Simulation summary

compound & space group & system & functional & remark & result & experimental value \\
\hline
V3C2F & P-4m2, no. 115 & (001) biaxial strain, ε = +2.4% & DFT-PBE & - & out-of-plane strain normal to (001) -1.746 % & - \\
Cd3ZnSe2Te2 & P3m1, no. 156 & -4.5% [0001] uniaxial strain, lateral dimensions fixed & DFT-PBE & - & lowest q = 0 optical phonon frequency ν_opt (minus sign if imaginary) 18.03 cm^-1 & - \\
orthorhombic tridymite (silica) & C222_1, no. 20 & - & PET-OMAD-S (machine-learned potential) & - & volume 15.4 Å3/atom & volume = 15.08 Å³/atom (diffraction) \\
Pb4SnSe5 & I4/mmm, no. 139 & - & PET-OMAD-S (machine-learned potential) & - & volume 28.0 Å3/atom & - \\
body-centered cubic rubidium & - & - & PET-OMat-S (machine-learned potential) & - & volume 90.2 Å3/atom & volume = 88.14 Å³/atom (77 K, diffraction) \\
ordered MoS1.5Se0.5 & - & atomically thin sheet & GFN1-xTB (tight binding) & - & average two-dimensional elastic modulus E_2D 77.85 N/m & - \\
In4GaSb5 & Imm2 & +2.4% uniaxial strain along [001] & DFT-r2SCAN & - & volume 34.2 Å3/atom & - \\
Pb2ZrTiO6 (PZT 50/50) & Amm2, no. 38 & -1% strain applied along the [010] axis & DFT-PBE & - & a 4.016 Å; b-axis lattice constant 7.948 Å; unit-cell parameter c 9.056 Å; ρ 7.463 g cm⁻³; avg. NN distance r_NN 2.035 Å; shortest center-to-vertex distance in the Pb coordination polyhedron 2.451 Å & - \\
MgGe2ZrO5 & P3m1, no. 156 & (0001) biaxial strain, ε = +0.75% & r2SCAN+rVV10 & - & calculated E_g (direct) 1.550 eV & - \\
Ti2Ta3C5 & C2/m, no. 12 & - & DFT-r2SCAN & - & density of states within about 0.2 eV of the Fermi energy 0.287 states/eV per atom & - \\
SnSeTe & - & atomically thin sheet, fixed WSeTe cell & SevenNet-l3i5 (machine-learned potential) & without LO-TO splitting & highest-frequency Γ mode without LO–TO splitting 161 cm^-1 & - \\
Ca7La & P-6m2, no. 187 & (0001) biaxial strain, ε = -3% & WC & - & calculated bandgap 0.00 eV & - \\